{"formula": "tetragonal NiCuYBaO5", "sg": "P4mm", "xc": "DFT (r2SCAN)", "cell length a [Å]": 3.845, "lattice parameter c [Å]": 7.405, "density [g/cm^3]": 6.500, "average nearest-neighbor distance ⟨dNN⟩ [Å]": 2.065}
{"formula": "monoclinic SnCd3Si2O8", "sg": "C2/m", "xc": "hybrid DFT (HSE06)", "remark": "doubtful: two programs disagree under PBEsol", "cell length a [Å]": 11.96}
{"formula": "tetragonal NaCs2SbO4", "sg": "I-4", "case": "at a pressure of 1 GPa", "xc": "hybrid DFT (HSE06)", "cell length a [Å]": 6.433, "lattice parameter c [Å]": 8.277, "density [g/cm^3]": 4.601, "average nearest-neighbor distance ⟨dNN⟩ [Å]": 2.234, "minimum first-shell coordination distance d_min of O [Å]": 1.885, "longest O bond length in the first coordination shell [Å]": 1.885}
{"formula": "Ni2Mo3O8", "sg": "P63mc", "case": "+2% uniaxial strain along [0001]", "xc": "DFT (r2SCAN)", "remark": "doubtful: a label or description may not fit the structure that was computed", "cell length a [Å]": 5.729, "lattice parameter c [Å]": 10.32, "density [g/cm^3]": 6.037, "average nearest-neighbor distance ⟨dNN⟩ [Å]": 1.958, "minimum first-shell coordination distance d_min of Mo [Å]": 2.000, "longest Mo bond length in the first coordination shell [Å]": 2.069, "observed": "unstrained Ni2Mo3O8 (P63mc): a = 5.757, c = 9.88 Å (300 K, powder diffraction)"}
{"formula": "orthorhombic chromium cobalt telluride CrCoTe", "sg": "Cmcm", "case": "at a pressure of 4 GPa", "xc": "rVV10", "cell length a [Å]": 3.710, "unit cell dimension b [Å]": 15.90, "lattice parameter c [Å]": 3.578, "density [g/cm^3]": 7.506, "average nearest-neighbor distance ⟨dNN⟩ [Å]": 2.410, "mean distance between the cobalt site and the 10 closest atoms [Å]": 2.512}
{"formula": "rhombohedral cesium rhenium fluoride CsReF6", "sg": "R-3", "xc": "DFT-PBEsol", "cell length a [Å]": 8.018, "lattice parameter c [Å]": 8.005, "density [g/cm^3]": 4.841, "average nearest-neighbor distance ⟨dNN⟩ [Å]": 2.044, "observed": "a = 7.853, c = 8.14 Å (diffraction)"}
{"formula": "hexagonal Hf-Rh-Sn compound Hf6RhSn2", "sg": "P-62m", "xc": "DFT (r2SCAN)", "cell length a [Å]": 7.955, "lattice parameter c [Å]": 3.443, "density [g/cm^3]": 12.42, "average nearest-neighbor distance ⟨dNN⟩ [Å]": 2.833}
{"formula": "beta-lithium phosphate", "case": "-3% [100] uniaxial strain", "xc": "DFT-PBEsol", "cell length a [Å]": 5.914, "unit cell dimension b [Å]": 5.285, "lattice parameter c [Å]": 4.874, "density [g/cm^3]": 2.524, "average nearest-neighbor distance ⟨dNN⟩ [Å]": 1.689, "minimum first-shell coordination distance d_min of P [Å]": 1.550, "observed": "Li3PO4 (Pmn21): a = 6.115, b = 5.234, c = 4.845 Å (on the paper's own axes); unstrained Li3PO4 (lithiophosphate, Pmn21): density = 2.479 g/cm³ (calculated from lattice constants, X-ray cell)"}
{"formula": "Pb3SnHgTe5", "sg": "R3m", "xc": "hybrid DFT (HSE06)", "cell length a [Å]": 4.540, "lattice parameter c [Å]": 55.19, "density [g/cm^3]": 7.984, "average nearest-neighbor distance ⟨dNN⟩ [Å]": 3.118}
{"formula": "orthorhombic Y-Ni-Zn compound Y2Ni2Zn", "sg": "Immm", "xc": "DFT (r2SCAN)", "cell length a [Å]": 4.215, "unit cell dimension b [Å]": 5.352, "lattice parameter c [Å]": 8.100, "density [g/cm^3]": 6.554, "average nearest-neighbor distance ⟨dNN⟩ [Å]": 2.617, "minimum first-shell coordination distance d_min of Y [Å]": 2.806}
{"formula": "monoclinic Zn4SbP3I4", "sg": "Cm", "xc": "r2SCAN+D3(BJ)", "cell length a [Å]": 8.438, "unit cell dimension b [Å]": 7.715, "lattice parameter c [Å]": 10.68, "density [g/cm^3]": 4.794, "average nearest-neighbor distance ⟨dNN⟩ [Å]": 2.440, "interaxial angle β in the conventional cell [deg]": 101.4}
{"formula": "orthorhombic gallium aluminum selenide GaAlSe3", "sg": "Cmc21", "case": "-1% [001] uniaxial strain", "xc": "r2SCAN+D3(BJ)", "cell length a [Å]": 3.799, "unit cell dimension b [Å]": 19.71, "lattice parameter c [Å]": 6.162, "density [g/cm^3]": 4.804, "average nearest-neighbor distance ⟨dNN⟩ [Å]": 2.400, "minimum first-shell coordination distance d_min of Se [Å]": 2.346}
{"formula": "SiGeS4", "sg": "P-3m1", "xc": "rVV10", "cell length a [Å]": 3.403, "lattice parameter c [Å]": 23.37, "density [g/cm^3]": 3.243, "average nearest-neighbor distance ⟨dNN⟩ [Å]": 2.397}
{"formula": "tetragonal lead cadmium selenide Pb3CdSe4", "sg": "P4/mmm", "case": "ordered P4/mmm structure", "xc": "DFT (r2SCAN)", "cell length a [Å]": 4.315, "lattice parameter c [Å]": 12.04, "density [g/cm^3]": 7.777, "average nearest-neighbor distance ⟨dNN⟩ [Å]": 2.914}
{"formula": "triclinic Pt-Cu-Sn-Pb compound Pt6Cu8SnPb", "sg": "P-1", "xc": "DFT (r2SCAN)", "cell length a [Å]": 4.679, "unit cell dimension b [Å]": 7.189, "lattice parameter c [Å]": 7.274, "density [g/cm^3]": 14.51, "average nearest-neighbor distance ⟨dNN⟩ [Å]": 2.628, "minimum first-shell coordination distance d_min of Pt [Å]": 2.574}
{"formula": "TiSeS4", "sg": "P2/m", "case": "-1.2% biaxial strain in the (100) plane", "xc": "HSE06+D3", "cell length a [Å]": 5.865, "unit cell dimension b [Å]": 3.406, "lattice parameter c [Å]": 6.009, "density [g/cm^3]": 3.529, "average nearest-neighbor distance ⟨dNN⟩ [Å]": 2.411, "minimum first-shell coordination distance d_min of Se [Å]": 2.436}
{"formula": "monoclinic rubidium tin chloride Rb2SnCl4", "sg": "C2/m", "xc": "DFT (r2SCAN)", "cell length a [Å]": 12.98, "unit cell dimension b [Å]": 4.331, "lattice parameter c [Å]": 8.774, "density [g/cm^3]": 3.225, "average nearest-neighbor distance ⟨dNN⟩ [Å]": 2.980, "interaxial angle β in the conventional cell [deg]": 115.8}
{"formula": "monoclinic benzonitrile", "sg": "Pc", "xc": "r2SCAN+D3(BJ)", "cell length a [Å]": 3.737, "unit cell dimension b [Å]": 5.882, "lattice parameter c [Å]": 12.04, "density [g/cm^3]": 1.300, "average nearest-neighbor distance ⟨dNN⟩ [Å]": 1.135, "interaxial angle β in the conventional cell [deg]": 95.38, "observed": "a = 3.829, b = 6.033, c = 12.139 Å (single crystal, 135 K, single-crystal X-ray diffraction, on the paper's own axes)"}
{"formula": "orthorhombic ZnCu2GeTe4", "sg": "Aem2", "xc": "DFT (r2SCAN)", "cell length a [Å]": 8.520, "unit cell dimension b [Å]": 8.617, "lattice parameter c [Å]": 11.96, "density [g/cm^3]": 5.869, "average nearest-neighbor distance ⟨dNN⟩ [Å]": 2.566, "observed": "ZnCu2GeTe4 (stannite, I-42m): density = 6.067 g/cm³ (300 K, X-ray)"}
{"formula": "tetragonal lanthanum molybdenum oxide La2MoO6", "sg": "I-42m", "xc": "DFT (r2SCAN)", "cell length a [Å]": 4.284, "lattice parameter c [Å]": 16.21, "density [g/cm^3]": 5.245, "average nearest-neighbor distance ⟨dNN⟩ [Å]": 2.060, "minimum first-shell coordination distance d_min of O [Å]": 1.768, "longest O bond length in the first coordination shell [Å]": 2.425, "observed": "a = 4.089, c = 15.99 Å (diffraction)"}
{"formula": "hexagonal silica", "sg": "P6322", "case": "-1.6% [11-20] uniaxial strain", "xc": "hybrid DFT (HSE06)", "remark": "doubtful: two programs disagree under PBEsol", "cell length a [Å]": 5.059, "lattice parameter c [Å]": 8.570, "observed": "unstrained SiO2 (β-tridymite (intermediate), P6322): a = 5.01 Å"}
{"formula": "α-aluminum hydride", "case": "at a pressure of 20 GPa", "xc": "DFT-PBEsol", "cell length a [Å]": 3.904, "lattice parameter c [Å]": 11.03, "density [g/cm^3]": 2.054, "average nearest-neighbor distance ⟨dNN⟩ [Å]": 1.663, "minimum first-shell coordination distance d_min of H [Å]": 1.663, "longest H bond length in the first coordination shell [Å]": 1.663, "observed": "AlH3 (R-3c) at ambient pressure: density = 1.48 g/cm³; AlH3 (α, R-3c) at ambient pressure: a = 4.449, c = 11.804 Å"}
{"formula": "tetragonal Pu-In-Ga compound Pu2InGa", "sg": "P4/mmm", "xc": "DFT-PBEsol", "cell length a [Å]": 4.281, "lattice parameter c [Å]": 4.766, "density [g/cm^3]": 12.79, "average nearest-neighbor distance ⟨dNN⟩ [Å]": 3.027}
{"formula": "monoclinic tricalcium tungstate", "sg": "P21/c", "case": "+1.5% isotropic strain within the (100) plane", "xc": "hybrid DFT (HSE06)", "cell length a [Å]": 5.520, "unit cell dimension b [Å]": 5.906, "lattice parameter c [Å]": 9.879, "density [g/cm^3]": 5.038, "average nearest-neighbor distance ⟨dNN⟩ [Å]": 2.046, "minimum first-shell coordination distance d_min of W [Å]": 1.913, "observed": "Ca3WO6 (P21/c): a = 5.54, b = 5.79 Å (powder XRD, on the paper's own axes)"}
{"formula": "orthorhombic vanadium ruthenium gallium silicide V4Ru8Ga3Si", "sg": "Pmmm", "xc": "DFT (r2SCAN)", "cell length a [Å]": 5.956, "unit cell dimension b [Å]": 5.957, "lattice parameter c [Å]": 5.975, "density [g/cm^3]": 9.790, "average nearest-neighbor distance ⟨dNN⟩ [Å]": 2.574, "minimum first-shell coordination distance d_min of Si [Å]": 2.568}
{"formula": "CsSnSb", "sg": "P63mc", "xc": "DFT (r2SCAN)", "cell length a [Å]": 4.507, "lattice parameter c [Å]": 14.30, "density [g/cm^3]": 4.928, "average nearest-neighbor distance ⟨dNN⟩ [Å]": 3.236}
{"formula": "tetragonal V-Fe-Ni compound VFe2Ni3", "sg": "P4/mmm", "case": "+1.6% isotropic strain within the (001) plane", "xc": "DFT-PBEsol", "cell length a [Å]": 2.512, "lattice parameter c [Å]": 10.59, "density [g/cm^3]": 8.415, "average nearest-neighbor distance ⟨dNN⟩ [Å]": 2.490, "minimum first-shell coordination distance d_min of Ni [Å]": 2.482, "longest Ni bond length in the first coordination shell [Å]": 2.541}
{"formula": "tetragonal Ba-Au-Zn-Ga compound Ba2Au4Zn3Ga", "sg": "P-4m2", "xc": "DFT (r2SCAN)", "cell length a [Å]": 4.742, "lattice parameter c [Å]": 10.11, "density [g/cm^3]": 9.699, "average nearest-neighbor distance ⟨dNN⟩ [Å]": 2.808, "minimum first-shell coordination distance d_min of Ba [Å]": 3.431, "longest Ba bond length in the first coordination shell [Å]": 3.770}
{"formula": "monoclinic Ti-W compound Ti2W5", "sg": "C2/m", "case": "+1.6% [010] uniaxial strain", "xc": "DFT (r2SCAN)", "cell length a [Å]": 9.987, "unit cell dimension b [Å]": 3.224, "lattice parameter c [Å]": 7.065, "density [g/cm^3]": 14.96, "average nearest-neighbor distance ⟨dNN⟩ [Å]": 2.719, "minimum first-shell coordination distance d_min of Ti [Å]": 2.751}
{"formula": "trigonal WNb2Si3C6", "sg": "P3m1", "xc": "DFT (r2SCAN)", "cell length a [Å]": 3.190, "lattice parameter c [Å]": 16.43, "density [g/cm^3]": 6.034, "average nearest-neighbor distance ⟨dNN⟩ [Å]": 1.946, "minimum first-shell coordination distance d_min of C [Å]": 1.892, "longest C bond length in the first coordination shell [Å]": 2.162}
{"formula": "monoclinic PtTaS2Se2", "sg": "Pm", "xc": "rev-vdW-DF2", "cell length a [Å]": 5.921, "unit cell dimension b [Å]": 3.521, "lattice parameter c [Å]": 5.945, "density [g/cm^3]": 8.014, "average nearest-neighbor distance ⟨dNN⟩ [Å]": 2.476, "interaxial angle β in the conventional cell [deg]": 90.44}
{"formula": "rhombohedral GaBPAs", "sg": "R3m", "xc": "DFT (r2SCAN)", "cell length a [Å]": 3.604, "lattice parameter c [Å]": 18.10, "density [g/cm^3]": 4.563, "average nearest-neighbor distance ⟨dNN⟩ [Å]": 2.157}